In the lab, CuBS2 (I-42d) shows a = 5.044, c = 8.947 Å (powder X-ray diffraction). At the DFT (PBEsol) level, chalcopyrite CuBS2 shows a lattice constant a of 4.946 Å, a lattice constant c of 9.012 Å, a density of 4.172 g/cm³, a mean distance to the nearest neighbour of 2.014 Å, a shortest distance from B to its first shell of neighbours of 1.938 Å and a longest distance from B to its first shell of neighbours of 1.938 Å. At the DFT (r2SCAN) level, YV2Ga2 in I4/mmm (20 GPa) shows a lattice constant a of 3.634 Å, a lattice constant c of 11.60 Å, a density of 7.158 g/cm³, a mean distance to the nearest neighbour of 2.525 Å, a shortest distance from Ga to its first shell of neighbours of 2.407 Å and a longest distance from Ga to its first shell of neighbours of 2.486 Å. According to DFT (r2SCAN), ordered Ca0.5Sr0.5F in R-3m has a lattice constant a of 3.986 Å, a lattice constant c of 19.47 Å, a density of 3.081 g/cm³ and a mean distance to the nearest neighbour of 2.439 Å. Experimentally, BeSO4 (I-4) at ambient pressure has a = 4.49, c = 6.9 Å (diffraction). Experimentally, BeSO4 (tetragonal, I-4) at ambient pressure has a density of 2.443 g/cm³ (298 K). At the DFT (PBEsol) level, BeSO4 in I-4 (3 GPa) shows a lattice constant a of 4.339 Å, a lattice constant c of 6.915 Å, a density of 2.680 g/cm³, a mean distance to the nearest neighbour of 1.502 Å, a shortest distance from O to its first shell of neighbours of 1.480 Å and a longest distance from O to its first shell of neighbours of 1.612 Å.